{"compound": "Ca2FeMoSb4", "space_group": "P-4m2", "system": "at 6 GPa", "method": "DFT (PBE)", "cell volume per atom [A^3/atom]": 22}
{"compound": "tetragonal ordered SnS₀.₅Se₀.₅", "space_group": "P4/mmm, No. 123", "system": "-0.8% [100] uniaxial strain", "method": "SevenNet-0 (machine-learned potential)", "cell volume per atom [A^3/atom]": 26}
{"compound": "LuYGa2O6", "space_group": "P4/mmm", "method": "SevenNet-0 (machine-learned potential)", "cell volume per atom [A^3/atom]": 11}
{"compound": "trigonal Si₄C₃Ge", "space_group": "P3m1, No. 156", "method": "DFT-LDA", "cell volume per atom [A^3/atom]": 13}
{"compound": "trigonal Zn₂HgMgS₄", "space_group": "P3m1, No. 156", "system": "ordering with P3m1 symmetry, 30% of pairs unlike", "method": "SevenNet-l3i5 (machine-learned potential)", "cell volume per atom [A^3/atom]": 23}
{"compound": "orthorhombic MgBaLi₄Si₂", "space_group": "Pmm2, No. 25", "system": "-3.6% (100) biaxial strain", "method": "r2SCAN meta-GGA", "cell volume per atom [A^3/atom]": 20}
{"compound": "monoclinic Cu₃GeO₄", "space_group": "Cm, No. 8", "method": "rVV10", "cell volume per atom [A^3/atom]": 12}
{"compound": "monoclinic Al₂Ga₂GeO₈", "space_group": "C2/m, No. 12", "system": "-1% [001] uniaxial strain", "method": "DFT (PBEsol)", "cell volume per atom [A^3/atom]": 10}
{"compound": "InAlSn4N2", "space_group": "P-6m2", "method": "SevenNet-0 (machine-learned potential)", "cell volume per atom [A^3/atom]": 22}
{"compound": "3R-NbSe2", "space_group": "R3m", "system": "-3% biaxial strain in the (0001) plane", "method": "PBE+D3(BJ)", "cell volume per atom [A^3/atom]": 20, "experiment": "unstrained NbSe2 (R3m): volume 21.62 Å³/atom (diffraction)"}
{"compound": "B1 HfN", "method": "DFT-LDA", "cell volume per atom [A^3/atom]": 11, "experiment": "volume 11.53 Å³/atom (diffraction)"}
{"compound": "Ba2CuO2Br", "space_group": "R-3m", "method": "DFT (PBEsol)", "cell volume per atom [A^3/atom]": 26, "experiment": "volume 25.94 Å³/atom (diffraction)"}
{"compound": "TiVMnFe", "space_group": "P4mm", "system": "at 10 GPa", "method": "PET-OMAD-S (machine-learned potential)", "cell volume per atom [A^3/atom]": 11}
{"compound": "rhombohedral Ga₈P₃NAs₄", "space_group": "R3m, No. 160", "system": "+0.75% (0001) biaxial strain", "method": "MACE-MPA-0 (machine-learned potential)", "cell volume per atom [A^3/atom]": 21}
{"compound": "monoclinic NaSi", "space_group": "C2/c, No. 15", "method": "PET-MAD-S 1.6 (machine-learned potential)", "cell volume per atom [A^3/atom]": 23, "experiment": "volume 24.23 Å³/atom (293 K, diffraction)"}
{"compound": "FePdCo2", "space_group": "I4/mmm", "system": "+2.4% biaxial strain in the (001) plane", "method": "DFT (PBEsol)", "cell volume per atom [A^3/atom]": 12}
{"compound": "tetragonal NbP", "space_group": "I4₁md, No. 109", "method": "r2SCAN meta-GGA", "cell volume per atom [A^3/atom]": 16}
{"compound": "monoclinic Ti₆CN₅", "space_group": "C2/m, No. 12", "system": "+3% (001) biaxial strain", "method": "PET-OMat-S (machine-learned potential)", "cell volume per atom [A^3/atom]": 10}
{"compound": "orthorhombic ordered W₀.₂₅Mo₀.₇₅S₂", "space_group": "Pmm2, No. 25", "system": "+1% (010) biaxial strain", "method": "PBE+D3(BJ)", "cell volume per atom [A^3/atom]": 18}
{"compound": "trigonal PtNiAsI", "space_group": "P3m1, No. 156", "system": "under 4 GPa", "method": "MACE-MPA-0 (machine-learned potential)", "remark": "doubtful: it relaxed to a cell whose proportions differ from the given one's by over 8%", "cell volume per atom [A^3/atom]": 19}
{"compound": "rhombohedral MoNb₂Ta₂C₅", "space_group": "R3̄m, No. 166", "system": "+3% (0001) biaxial strain", "method": "DFT (PBE)", "cell volume per atom [A^3/atom]": 11}
{"compound": "trigonal AlGa₅In₂P₈", "space_group": "P3m1, No. 156", "method": "DFT (PBEsol)", "cell volume per atom [A^3/atom]": 21}
{"compound": "pyrite-type ZnSe₂", "system": "-3% [110] uniaxial strain", "method": "PET-OMat-S (machine-learned potential)", "cell volume per atom [A^3/atom]": 21}
{"compound": "rhombohedral ordered Mg₀.₅Zn₀.₅O", "space_group": "R3̄m, No. 166", "method": "MACE-MPA-0+D3(BJ) (machine-learned potential)", "cell volume per atom [A^3/atom]": 10}